PBE0@PBE run on orthorhombic germanium monosulfide, 2D sheet, 1 layer thick finished: electron affinity = 2.69 eV [experiment: GeS (Pnma): electron affinity = 4.11 eV (photoemission ionisation energy minus band gap)]
r²SCAN run on RuIrO4 (space group P-42_1m, tetragonal), V_O (q = 0) (next to 1 Ir and 2 Ru), 24-atom supercell finished: density of states within about 0.4 eV of the Fermi level = 0.535 states/eV per atom
r²SCAN run on AlN (space group F-43m), Ge substituting for Al, 1 in 27 (remark: doubtful) finished: net spin moment of the cell = 0.407 μB, largest spin moment on one atom = 0.010 μB
SevenNet-0 (machine-learned potential) run on TaW2Mo2 (space group I4/mmm), (110) surface, 4.5 Å film finished: surface energy = 2.54 J/m2